First-principles data

Task: estimate the WC result for tetragonal Si$_{5}$C (I$\bar{4}$m2) (biaxially strained by +2.25% in the (001) plane, cell otherwise fixed).
Answer: calculated band gap E$_{g}$ 0.00 eV

Q: What does rigid-ion Morse (force field) give for ilmenite-type CaSnO$_{3}$ (ε_[11$\bar{2}$0] = -2%, uniaxial) (remark: without LO-TO splitting)?
A: The highest phonon wavenumber at q = 0 (without LO–TO splitting) is 740 cm^-1.

Task: estimate the LDA result for TiPdPb (F-43m).
Answer: formation energy -0.37 eV atom⁻¹

Experimentally, Ag2HgI4 (I-4) has a band gap of 2.45 eV (nanostructure, diffuse reflectance).
Task: estimate the LDA result for Ag2HgI4 (P-42m).
Answer: calculated smallest direct gap 0.908 eV

Task: estimate the PBEsol result for rhombohedral Zr$_{2}$InAs (R3m).
Answer: frequency of the lowest Γ-point optical mode (negative values denote imaginary frequencies) 81.63 cm^-1

In the lab, unstrained LaNbO4 (C2/c) shows a static permittivity of 19.3 (microwave dielectric ceramic).
Task: estimate the r²SCAN result for fergusonite LaNbO$_{4}$ (C2/c) ((010) plane strained biaxially by -2%).
Answer: static ε$_{r}$ 27.0

Task: estimate the TPSS result for monoclinic SiC (C2/m) (ε_[100] = -1.2%, uniaxial).
Answer: energy relative to the unstrained structure 2.027 meV atom⁻¹ and σ (uniaxial, tension positive) -4.876 GPa

Task: estimate the TPSS result for trigonal NbMo$_{3}$Se$_{2}$Te$_{6}$ (P3m1) (remark: doubtful: it includes the strain energy of another functional's geometry).
Answer: formation energy -0.40 eV atom⁻¹

Task: estimate the PBEsol result for tetragonal TiAg$_{2}$Zn (I4/mmm).
Answer: electrical resistivity at 300 K 26.3 μΩ·cm

Q: What does HSEsol give for orthorhombic Zn$_{3}$Cd$_{2}$In$_{2}$S$_{8}$ (F222) ((001) plane strained biaxially by -3.6%)?
A: The frequency of the lowest Γ-point optical mode (negative values denote imaginary frequencies) is 36.63 cm^-1.

Task: estimate the PET-OMat-S (machine-learned potential) result for MgPt2Si (I4/mmm).
Answer: frequency of the lowest Γ-point optical mode (negative values denote imaginary frequencies) -29.95 cm^-1

Q: What does r²SCAN give for trigonal BaCa$_{2}$S$_{3}$ (P$\bar{3}$m1)?
A: The calculated band gap E$_{g}$ is 2.47 eV.